formula, symmetry, lab value, theory, average volume per atom [A^3/atom]
TiV8Zn3Ga2C4, P-6m2, -, DFT-r2SCAN, 12.3
RaLaFe2O5, Pmm2, -, DFT-r2SCAN, 13.9
wurtzite zinc oxide, -, "volume = 11.90 Å³/atom (293 K, diffraction)", DFT-r2SCAN, 11.8
BeZn2P2, P4_2/nmc, -, DFT-r2SCAN, 16.7
TiRh3IrAl, P4/mmm, -, DFT-r2SCAN, 13.8
Ti3P, Pnma, -, DFT-r2SCAN, 15.5
Lu2Hf2Ti2Ga3N3, Cmc2_1, -, DFT-r2SCAN, 15.1
Rb2CaHf3O8, R-3m, -, DFT-r2SCAN, 17.5
ScTi3V4Mo4B8C4, Amm2, -, DFT-PBEsol, 10.0
DyAl3, P63/mmc, -, DFT-r2SCAN, 19.1
NiAl3, Pnma, -, DFT-PBEsol, 14.3
DyZrP2, R-3m, -, DFT-r2SCAN, 20.3